First-principles data

Pd2ZrSn (space group Fm-3m) by r²SCAN, corrected for spin-orbit coupling => ΔH_f -0.75 eV/atom
FeSiO3 (space group Pbca) by PBE0 => ΔH_f -2.40 eV/atom; vs observed: formation enthalpy = -1194 kJ/mol (ferrosilite, 298 K)
Ba3Ho2P4S16 (space group Pbcn) by rev-vdW-DF2 => ΔH_f -1.25 eV/atom
Co2Al5 (space group P63/mmc) by optB88-vdW => ΔH_f -0.47 eV/atom; vs observed: formation enthalpy = -70 kcal/mol (298 K)
CsCl-type TlBr (space group Pm-3m) by RPBE => ΔH_f -0.86 eV/atom; vs observed: formation enthalpy = -173 kJ/mol (298 K)
kamiokite (Fe2Mo3O8) by r²SCAN+D3 (remark: D3 may have made this false) => ΔH_f -1.90 eV/atom
BaSn5 (space group P6/mmm) by optB88-vdW => ΔH_f -0.34 eV/atom
TiMn2 (space group P63/mmc) by r2SCAN => ΔH_f -0.13 eV/atom; vs observed: formation enthalpy = -86.75 kJ/mol, or -0.2997 eV/atom (298 K, drop calorimetry)
AlB2-type CrB2 (space group P6/mmm) by RPBE => ΔH_f -0.34 eV/atom; vs observed: formation enthalpy = -31 kcal/mol (C32, hexagonal)
CsLiSO4 (space group Pnma) by revPBE+D3 => ΔH_f -1.90 eV/atom
NaInTe2 (space group I4/mcm) by PBEsol => ΔH_f -0.56 eV/atom
In6S7 (space group P21/m) by B3LYP => ΔH_f -0.63 eV/atom
Tl3AsS4 (space group Pnma) by SCAN => ΔH_f -0.36 eV/atom
β-LiGaO2 by B3LYP => ΔH_f -2.25 eV/atom
PbVO3Cl (space group Pnma) by B3LYP => ΔH_f -2.08 eV/atom
argyrodite-type Ag7AsS6 by LAK => ΔH_f -0.24 eV/atom; vs observed: formation enthalpy = -201 kJ/mol (by electromotive force measurements)
Rh2TiSn (space group I4/mmm) by OFR2 => ΔH_f -0.74 eV/atom
SrAuSi3 (space group I4mm) by PBE+D3 => ΔH_f -0.43 eV/atom
BaCuSF (space group P4/nmm) by SCAN => ΔH_f -2.29 eV/atom
CuFeS2 (space group I-42d) by HSE06+D3 (remark: D3 may have made this false) => ΔH_f -0.60 eV/atom; vs observed: formation enthalpy = -190.4 kJ/mol, or -0.4933 eV/atom (tetragonal, 298 K)
KClO4 (space group Pnma) by revPBE+D3 => ΔH_f -0.67 eV/atom; vs observed: formation enthalpy = -433 kJ/mol (orthorhombic)
η-AuSn4 (space group Ccce) by optB88-vdW => ΔH_f -0.07 eV/atom; vs observed: AuSn4 (η, Aea2): formation enthalpy = -38.7 kJ/mol (273 K)
CsCl-type LaAg (space group Pm-3m) by BEEF-vdW, with its ensemble's spread => ΔH_f -0.27 eV/atom
PtHg2 (space group P4/mmm) by vdW-DF-cx => ΔH_f -0.05 eV/atom; vs observed: formation enthalpy = -5.5 kcal/mol
GdB6 (space group Pm-3m) by vdW-DF-cx => ΔH_f -0.47 eV/atom
orthorhombic K3SbS4 by PBE0 => ΔH_f -1.00 eV/atom
ErPdSb (space group F-43m) by BLYP => ΔH_f -1.08 eV/atom
PrAs (space group Fm-3m) by LAK => ΔH_f -1.64 eV/atom; vs observed: formation enthalpy = -73.4 kcal/mol (NaCl structure)
chalcopyrite LiGaTe2 by SCAN => ΔH_f -0.67 eV/atom
chalcopyrite CdSiAs2 by rev-vdW-DF2 => ΔH_f -0.11 eV/atom; vs observed: formation enthalpy = -74.5 kJ/mol
SrMn2As2 (space group P-3m1) by MS2 => ΔH_f -0.70 eV/atom
CeCu2Si2 (space group I4/mmm) by HSE06 => ΔH_f -0.65 eV/atom